At the DFT (r2SCAN) level, As2 In4 N1 P1 in Cm shows a lattice constant a of 15.07 Å, a lattice constant b of 4.090 Å, a lattice constant c of 7.066 Å, a density of 5.628 g/cm³, a mean distance to the nearest neighbour of 2.392 Å and a β of the conventional cell of 117.6 °.
According to r2SCAN+D3(BJ), Se4 Sn3 Te2 in P3m1 (under 3 GPa pressure) has a lattice constant a of 3.870 Å, a lattice constant c of 18.08 Å, a density of 6.565 g/cm³, a mean distance to the nearest neighbour of 2.754 Å, a shortest distance from Sn to its first shell of neighbours of 2.712 Å and a longest distance from Sn to its first shell of neighbours of 2.878 Å.
According to DFT (r2SCAN), Ba1 Ca1 Sb2 Zn1 in Cmc21 has a lattice constant a of 4.655 Å, a lattice constant b of 18.34 Å, a lattice constant c of 7.418 Å, a density of 5.101 g/cm³ and a mean distance to the nearest neighbour of 2.995 Å.
According to hybrid DFT (HSE06), C2 Si1 Ti1 in P3m1 (-3% strain applied along the [0001] axis) has a lattice constant a of 3.255 Å, a lattice constant c of 4.952 Å, a density of 3.654 g/cm³, a mean distance to the nearest neighbour of 1.904 Å, a shortest distance from Ti to its first shell of neighbours of 1.953 Å and a longest distance from Ti to its first shell of neighbours of 2.090 Å.
At the DFT (r2SCAN) level, C1 O1 Ti2 in I41/amd shows a lattice constant a of 4.274 Å, a lattice constant c of 8.726 Å, a density of 5.156 g/cm³ and a mean distance to the nearest neighbour of 2.078 Å.
At the DFT (r2SCAN) level, ordered InP0.5Sb0.5 in P3m1 shows a lattice constant a of 4.395 Å, a lattice constant c of 14.50 Å, a density of 5.236 g/cm³ and a mean distance to the nearest neighbour of 2.653 Å.
According to DFT (r2SCAN), HfO2 in P42/nmc has a lattice constant a of 3.561 Å, a lattice constant c of 5.174 Å, a density of 10.65 g/cm³, a mean distance to the nearest neighbour of 2.051 Å and a mean distance from Hf to its 4 nearest neighbours of 2.051 Å. When HfO2 (phase not stated) is measured, the density is 10.108 g/cm³ (X-ray diffraction).
According to DFT (r2SCAN), chalcostibite CuSbS2 in Pnma (+1% uniaxial strain along [001]) has a lattice constant a of 6.076 Å, a lattice constant b of 3.780 Å, a lattice constant c of 14.71 Å, a density of 4.905 g/cm³, a mean distance to the nearest neighbour of 2.327 Å and a shortest distance from Sb to its first shell of neighbours of 2.435 Å. In the lab, CuSbS2 (Pnma) shows a = 6.018, b = 3.796, c = 14.495 Å (diffraction, on the paper's own axes). In the lab, unstrained CuSbS2 (chalcostibite, Pnma) shows a density of 4.959 g/cm³ (natural mineral, specific gravity).
At the DFT (r2SCAN) level, Au1 Zn1 Zr2 in P4/mmm shows a lattice constant a of 3.131 Å, a lattice constant c of 7.748 Å, a density of 9.721 g/cm³ and a mean distance to the nearest neighbour of 2.922 Å.
According to DFT (r2SCAN), AlB2PAs2 in Imm2 (at 10 GPa) has a lattice constant a of 3.425 Å, a lattice constant b of 10.31 Å, a lattice constant c of 4.984 Å, a density of 4.329 g/cm³, a mean distance to the nearest neighbour of 2.029 Å and a shortest distance from P to its first shell of neighbours of 1.937 Å.
According to DFT (r2SCAN), As1 Sc2 Sn1 in R-3m has a lattice constant a of 3.788 Å, a lattice constant c of 21.95 Å, a density of 5.179 g/cm³ and a mean distance to the nearest neighbour of 2.770 Å.
At the DFT (r2SCAN) level, ordered InP0.75Sb0.25 in I-42m shows a lattice constant a of 6.070 Å, a lattice constant c of 12.10 Å, a density of 5.018 g/cm³ and a mean distance to the nearest neighbour of 2.594 Å.
At the DFT (r2SCAN) level, C4 Mo1 Si3 in P3m1 shows a lattice constant a of 3.094 Å, a lattice constant c of 10.59 Å, a density of 4.319 g/cm³ and a mean distance to the nearest neighbour of 1.903 Å.
At the hybrid DFT (HSE06) level, ordered Sn0.125Ge0.125Si0.75 in Pmm2 (under 4 GPa pressure) shows a lattice constant a of 3.901 Å, a lattice constant b of 3.901 Å, a lattice constant c of 11.09 Å, a density of 3.541 g/cm³, a mean distance to the nearest neighbour of 2.367 Å and a shortest distance from Ge to its first shell of neighbours of 2.380 Å.
According to DFT (PBEsol), B1 Mg2 in P-3m1 has a lattice constant a of 3.137 Å, a lattice constant c of 11.08 Å, a density of 2.089 g/cm³ and a mean distance to the nearest neighbour of 2.462 Å.
At the DFT (r2SCAN) level, ordered Sn0.5Si0.5 in Cm shows a lattice constant a of 7.376 Å, a lattice constant b of 12.63 Å, a lattice constant c of 4.253 Å, a density of 4.516 g/cm³, a mean distance to the nearest neighbour of 2.480 Å and a mean distance from Si to its 4 nearest neighbours of 2.523 Å.
According to DFT (r2SCAN), Cs1 O4 Os1 Rb1 in I-4 has a lattice constant a of 6.706 Å, a lattice constant c of 8.366 Å, a density of 4.171 g/cm³ and a mean distance to the nearest neighbour of 2.101 Å.
At the DFT (r2SCAN) level, ordered GaP0.5Sb0.5 in R3m (-1.2% strain applied along the [0001] axis) shows a lattice constant a of 4.107 Å, a lattice constant c of 19.91 Å, a density of 5.004 g/cm³, a mean distance to the nearest neighbour of 2.430 Å, a shortest distance from Sb to its first shell of neighbours of 2.565 Å and a longest distance from Sb to its first shell of neighbours of 2.629 Å.
At the DFT (r2SCAN) level, Ni1 Pt1 Zn1 Zr1 in Imm2 shows a lattice constant a of 4.424 Å, a lattice constant b of 4.427 Å, a lattice constant c of 6.260 Å, a density of 11.12 g/cm³, a mean distance to the nearest neighbour of 2.708 Å and a mean distance from Zr to its 8 nearest neighbours of 2.710 Å.
According to DFT (r2SCAN), Cl1 La1 Te1 in P4/nmm has a lattice constant a of 4.558 Å, a lattice constant c of 8.310 Å, a density of 5.810 g/cm³ and a mean distance to the nearest neighbour of 3.124 Å. Experiment gives it a = 4.517, c = 8.274 Å (X-ray diffraction).
According to hybrid DFT (HSE06), Ca2 F6 Sr1 in P-31m (-0.8% isotropic strain within the (0001) plane) has a lattice constant a of 5.903 Å, a lattice constant c of 5.082 Å, a density of 3.051 g/cm³, a mean distance to the nearest neighbour of 2.279 Å, a shortest distance from F to its first shell of neighbours of 2.257 Å and a longest distance from F to its first shell of neighbours of 2.454 Å.
At the DFT (r2SCAN) level, Ge2 Ni1 Pd2 Ru1 in P-4m2 shows a lattice constant a of 3.675 Å, a lattice constant c of 6.395 Å, a density of 9.954 g/cm³, a mean distance to the nearest neighbour of 2.427 Å and a mean distance from Ni to its 8 nearest neighbours of 2.509 Å.
At the DFT (r2SCAN) level, Mg7 Sn1 in P-6m2 (remark: doubtful: the k-mesh, or the interpolation on it, may be too coarse) shows a lattice constant a of 6.293 Å and a lattice constant c of 5.267 Å.
At the DFT (r2SCAN) level, Ag2 Ge1 La1 Si1 in I4mm (-1.2% isotropic strain within the (001) plane) shows a lattice constant a of 4.284 Å, a lattice constant c of 10.92 Å, a density of 7.544 g/cm³, a mean distance to the nearest neighbour of 2.641 Å, a shortest distance from Ge to its first shell of neighbours of 2.398 Å and a longest distance from Ge to its first shell of neighbours of 2.685 Å.